Simulation summary

Crystal & Symmetry & Method & Cell volume per atom [A^3/atom] & experiment \\
\hline
Ba4InSbTe4 & P3m1 & r2SCAN+rVV10 & 42 & - \\
Cs2LiRuO4 & Cmc2_1 & r2SCAN meta-GGA & 19 & - \\
MgFe2O4 & P2_1/c & r2SCAN+U & 10 & MgFe2O4 (P4122): volume = 9.98 Å³/atom (diffraction) \\
CaFeO2 & I4_1/amd & HSE06 hybrid DFT & 12 & CaFeO2 (P4/mmm): volume = 12.69 Å³/atom (diffraction) \\